DFT results

formula & space group & system & theory & remark & highest zone-center phonon frequency [cm⁻¹] & expt. \\
\hline
RuPt & R-3m, No. 166 & +1% biaxial strain parallel to (0001) & LDA & without LO-TO splitting & 223 & - \\
HgCd2S2Se & P3m1 & - & LDA & without LO-TO splitting & 294 & - \\
ordered Al0.5Ga0.5P & P3m1, No. 156 & - & r2SCAN+D3(BJ)-ATM & without LO-TO splitting & 446 & - \\
zirconium disulphide & - & ultrathin sheet, ε_biax = +0.75% in plane & r2SCAN & without LO-TO splitting & 343 & - \\
gallium monosulfide & - & ultrathin sheet, +1% in-plane uniaxial strain perpendicular to the shortest lattice vector & PET-MAD-S 1.6 (machine-learned potential) & without LO-TO splitting & 365 & - \\
wurtzite aluminum monophosphide & P63mc, No. 186 & -1% biaxial strain parallel to (0001) & MACE-MPA-0 (machine-learned potential) & without LO-TO splitting & 405 & - \\
L12 FePd3 & Pm-3m & - & PBE & without LO-TO splitting & 208 & - \\
Zr4AlN3 & P63/mmc, No. 194 & lattice fixed to that of Ti4AlN3 & PBE & without LO-TO splitting & 705 & - \\
CoCuAl2 & P4/mmm, No. 123 & - & SevenNet-l3i5 (machine-learned potential) & doubtful: it relaxed to a cell whose proportions differ from the given one's by over 8%; without LO-TO splitting & 320 & - \\
NaCl-type strontium monotelluride & - & -1.6% biaxial strain parallel to (001) & PBE & without LO-TO splitting & 125 & - \\
LiOH & P4/nmm & +2% biaxial strain in the (001) plane & LDA & without LO-TO splitting & 3792 & unstrained LiOH (P4/nmm): highest zone-centre phonon = 3678 cm⁻¹ (powder, infrared absorption) \\
Ni2PtPd & I4/mmm, No. 139 & - & PET-OMat-S (machine-learned potential) & without LO-TO splitting & 238 & - \\